When Zr4SeS3 (space group C2, monoclinic) is calculated with DFT-r2SCAN, the ρ is 6.074 g/cm3, the nearest-neighbor distance averaged over all atoms is 2.649 Å, the a is 4.926 Å, the cell parameter along the b axis is 12.17 Å, the cell parameter along the c axis is 4.926 Å and the β (conventional cell) is 90.33 °.
When Sn4Cu4AuPd3 (space group I4mm, tetragonal) is calculated with DFT-r2SCAN, the ρ is 10.07 g/cm3, the nearest-neighbor distance averaged over all atoms is 2.693 Å, the a is 5.589 Å, the cell parameter along the c axis is 13.15 Å, the mean bond length at the Pd site for 9-fold coordination is 2.736 Å and the mean bond length at the Au site for 9-fold coordination is 2.753 Å.
When Hg4CdSe3S2 (space group P1, triclinic) is calculated with DFT-r2SCAN, the ρ is 7.192 g/cm3, the nearest-neighbor distance averaged over all atoms is 2.594 Å, the a is 6.081 Å, the cell parameter along the b axis is 7.442 Å, the cell parameter along the c axis is 7.444 Å and the mean bond length at the Se site for 4-fold coordination is 2.672 Å.
We ran DFT-PBEsol on NpLi2Na2O5 (space group Cm, monoclinic) and found that its ρ is 5.415 g/cm3, its nearest-neighbor distance averaged over all atoms is 2.069 Å, its a is 10.06 Å, its cell parameter along the b axis is 4.486 Å, its cell parameter along the c axis is 7.124 Å and its β (conventional cell) is 134.1 °.
When Sn2Rb2KCl8 (space group P-1, triclinic) is calculated with DFT-r2SCAN, the ρ is 2.281 g/cm3, the nearest-neighbor distance averaged over all atoms is 2.794 Å, the a is 8.454 Å, the cell parameter along the b axis is 8.963 Å, the cell parameter along the c axis is 9.266 Å and the mean bond length at the Sn site for 6-fold coordination is 2.762 Å.
We ran DFT-r2SCAN on Al2Ni2TaGe (space group I4/mmm, tetragonal) and found that its ρ is 8.835 g/cm3, its nearest-neighbor distance averaged over all atoms is 2.530 Å, its a is 3.999 Å, its cell parameter along the c axis is 19.98 Å, its mean bond length at the Al site for 4-fold coordination is 2.473 Å and its mean bond length at the Ge site for 4-fold coordination is 2.495 Å.
We ran DFT-HSE06 on GaAlIn2ScN5 (space group Cm, monoclinic) and found that its ρ is 5.531 g/cm3, its nearest-neighbor distance averaged over all atoms is 1.995 Å, its a is 11.02 Å, its cell parameter along the b axis is 3.338 Å, its cell parameter along the c axis is 8.248 Å and its β (conventional cell) is 119.1 °.
In the lab, Mn2V2O7 (C2/m) shows a density of 3.79 g/cm³ (thortveitite type, pycnometry) and a = 6.713, b = 8.725, c = 4.969 Å (beta, monoclinic, diffraction, on the paper's own axes). When thortveitite-type manganese pyrovanadate is calculated with DFT-r2SCAN, the ρ is 3.946 g/cm3, the nearest-neighbor distance averaged over all atoms is 1.789 Å, the a is 6.419 Å, the cell parameter along the b axis is 8.693 Å, the cell parameter along the c axis is 4.997 Å and the β (conventional cell) is 102.2 °.
We ran DFT-PBEsol on InHgBa2 (space group Immm, orthorhombic) and found that its ρ is 6.921 g/cm3, its nearest-neighbor distance averaged over all atoms is 3.582 Å and its mean bond length at the Hg site for 8-fold coordination is 3.582 Å.
We ran DFT-PBEsol on Sc2Ti2Cu8In3Ga (space group I4/mmm) and found that its ρ is 7.459 g/cm3, its nearest-neighbor distance averaged over all atoms is 2.649 Å, its a is 6.385 Å, its cell parameter along the c axis is 12.10 Å, its mean bond length at the In site for 14-fold coordination is 2.942 Å and its mean bond length at the Ga site for 14-fold coordination is 2.871 Å.
We ran DFT-PBEsol on Pd4Ni3Cu3Rh2 (space group I4/mmm, tetragonal) and found that its ρ is 10.91 g/cm3, its nearest-neighbor distance averaged over all atoms is 2.585 Å, its a is 3.763 Å, its cell parameter along the c axis is 21.45 Å, its mean bond length at the Ni site for 12-fold coordination is 2.617 Å and its mean bond length at the Cu site for 12-fold coordination is 2.617 Å.
Experimentally, TiB (Pnma) has a density of 4.5 g/cm³. When TiB (space group Cmcm) is calculated with DFT-r2SCAN, the ρ is 4.590 g/cm3, the nearest-neighbor distance averaged over all atoms is 2.087 Å and the mean bond length at the Ti site for 7-fold coordination is 2.385 Å.
We ran DFT-r2SCAN on Mn5HfO6 (space group P-6, hexagonal) (remark: not the ground state) and found that its ρ is 6.429 g/cm3, its nearest-neighbor distance averaged over all atoms is 2.097 Å, its a is 5.296 Å, its cell parameter along the c axis is 5.840 Å, its mean bond length at the Hf site for 3-fold coordination is 2.151 Å and its mean bond length at the Mn site for 3-fold coordination is 2.147 Å.
When Sc3AsS (space group P21/m, monoclinic) is calculated with DFT-r2SCAN, the ρ is 3.940 g/cm3, the nearest-neighbor distance averaged over all atoms is 2.592 Å, the a is 7.308 Å, the cell parameter along the b axis is 3.699 Å, the cell parameter along the c axis is 7.598 Å and the β (conventional cell) is 96.97 °.
When Bi3Cu4In4Sb (space group P-43m, cubic) is calculated with DFT-r2SCAN, the ρ is 8.673 g/cm3, the nearest-neighbor distance averaged over all atoms is 2.802 Å, the a is 6.542 Å, the mean bond length at the Sb site for 4-fold coordination is 2.740 Å and the mean bond length at the Bi site for 4-fold coordination is 2.865 Å.
When La4Zn8InGa3 (space group Fmm2) is calculated with DFT-r2SCAN, the ρ is 6.968 g/cm3, the nearest-neighbor distance averaged over all atoms is 2.741 Å, the a is 8.325 Å, the cell parameter along the b axis is 10.74 Å, the cell parameter along the c axis is 14.95 Å and the mean bond length at the In site for 4-fold coordination is 2.807 Å.
When In2ZrHf3Mg2 (space group Fmmm, orthorhombic) is calculated with DFT-r2SCAN, the ρ is 8.786 g/cm3, the nearest-neighbor distance averaged over all atoms is 3.091 Å, the a is 8.739 Å, the cell parameter along the b axis is 8.749 Å, the cell parameter along the c axis is 8.948 Å and the mean bond length at the Zr site for 12-fold coordination is 3.116 Å.
We ran DFT-PBEsol on Al3W6Nb2Ta (space group Immm, orthorhombic) and found that its ρ is 13.58 g/cm3, its nearest-neighbor distance averaged over all atoms is 2.733 Å, its a is 4.479 Å, its cell parameter along the b axis is 6.307 Å, its cell parameter along the c axis is 13.43 Å and its mean bond length at the Ta site for 8-fold coordination is 2.748 Å.
We ran DFT-r2SCAN on BiTi8Hf4Sb3 (space group Cm, monoclinic) and found that its ρ is 8.797 g/cm3, its nearest-neighbor distance averaged over all atoms is 2.840 Å, its a is 7.891 Å, its cell parameter along the b axis is 7.896 Å, its cell parameter along the c axis is 10.31 Å and its β (conventional cell) is 101.0 °.
When Zr6Al2InN3 (space group Cmcm) is calculated with DFT-r2SCAN, the ρ is 6.256 g/cm3, the nearest-neighbor distance averaged over all atoms is 2.452 Å, the a is 9.771 Å, the cell parameter along the b axis is 5.641 Å, the cell parameter along the c axis is 14.60 Å and the mean bond length at the In site for 12-fold coordination is 3.149 Å.
When Mo3NbAs6 (space group Cm, monoclinic) is calculated with DFT-r2SCAN, the ρ is 7.765 g/cm3, the nearest-neighbor distance averaged over all atoms is 2.528 Å, the a is 13.32 Å, the cell parameter along the b axis is 3.330 Å, the cell parameter along the c axis is 9.668 Å and the β (conventional cell) is 124.1 °.
When Ge4Bi3SbS4Te6 (space group Cm, monoclinic) is calculated with rev-vdW-DF2, the ρ is 6.277 g/cm3, the nearest-neighbor distance averaged over all atoms is 2.821 Å, the a is 34.60 Å, the cell parameter along the b axis is 4.136 Å, the cell parameter along the c axis is 7.163 Å and the β (conventional cell) is 93.90 °.
We ran r2SCAN+rVV10 on Pt2NbSeS2Te3 (space group Cm, monoclinic) and found that its ρ is 7.592 g/cm3, its nearest-neighbor distance averaged over all atoms is 2.517 Å, its a is 18.77 Å, its cell parameter along the b axis is 3.696 Å, its cell parameter along the c axis is 6.368 Å and its β (conventional cell) is 92.30 °.
When Ga6InP2N2Sb3 (space group Cm, monoclinic) is calculated with DFT-r2SCAN, the ρ is 5.585 g/cm3, the nearest-neighbor distance averaged over all atoms is 2.225 Å, the a is 13.14 Å, the cell parameter along the b axis is 3.869 Å, the cell parameter along the c axis is 11.59 Å and the β (conventional cell) is 94.40 °.
Experiment gives Y2O3 (cubic, Ia-3) a density of 5.03 g/cm³ (theoretical density). We ran DFT-PBEsol on yttria (space group C2/m, monoclinic) and found that its ρ is 5.659 g/cm3, its nearest-neighbor distance averaged over all atoms is 2.257 Å and its mean bond length at the Y site for 7-fold coordination is 2.356 Å.
We ran DFT-HSE06 on Al4ScY3O12 (space group Pm, monoclinic) and found that its ρ is 5.112 g/cm3, its nearest-neighbor distance averaged over all atoms is 1.957 Å, its a is 5.106 Å, its cell parameter along the b axis is 7.327 Å, its cell parameter along the c axis is 5.310 Å and its β (conventional cell) is 90.30 °.
We ran DFT-PBEsol on RuRhCr2P4 (space group Pm) (remark: not the ground state) and found that its ρ is 7.131 g/cm3, its nearest-neighbor distance averaged over all atoms is 2.301 Å, its a is 5.388 Å, its cell parameter along the b axis is 3.083 Å, its cell parameter along the c axis is 6.054 Å and its β (conventional cell) is 90.26 °.
When AgMgCa2Sr2 (space group P-1, triclinic) is calculated with DFT-r2SCAN, the ρ is 2.802 g/cm3, the nearest-neighbor distance averaged over all atoms is 3.173 Å, the a is 6.905 Å, the cell parameter along the b axis is 7.793 Å, the cell parameter along the c axis is 9.761 Å and the mean bond length at the Ag site for 8-fold coordination is 3.337 Å.
We ran DFT-HSE06 on Ga5AlSi6P6 (space group Cm, monoclinic) and found that its ρ is 3.314 g/cm3, its nearest-neighbor distance averaged over all atoms is 2.329 Å, its a is 6.667 Å, its cell parameter along the b axis is 11.55 Å, its cell parameter along the c axis is 9.761 Å and its β (conventional cell) is 103.2 °.
When Ca2PoTe (space group P4/mmm, tetragonal) is calculated with DFT-HSE06, the ρ is 5.131 g/cm3, the nearest-neighbor distance averaged over all atoms is 3.231 Å, the mean bond length at the Po site for 6-fold coordination is 3.231 Å and the mean bond length at the Te site for 6-fold coordination is 3.231 Å.
When Hg2Cd2SiGeSe8 (space group C2, monoclinic) is calculated with DFT-HSE06, the ρ is 5.961 g/cm3, the nearest-neighbor distance averaged over all atoms is 2.430 Å, the a is 8.101 Å, the cell parameter along the b axis is 11.54 Å, the cell parameter along the c axis is 8.100 Å and the β (conventional cell) is 90.01 °.
When GaTi3O6 (space group R3, rhombohedral) is calculated with DFT-r2SCAN, the ρ is 4.934 g/cm3, the nearest-neighbor distance averaged over all atoms is 1.959 Å, the a is 5.079 Å, the mean bond length at the Ga site for 6-fold coordination is 2.010 Å and the mean bond length at the Ti site for 6-fold coordination is 2.058 Å.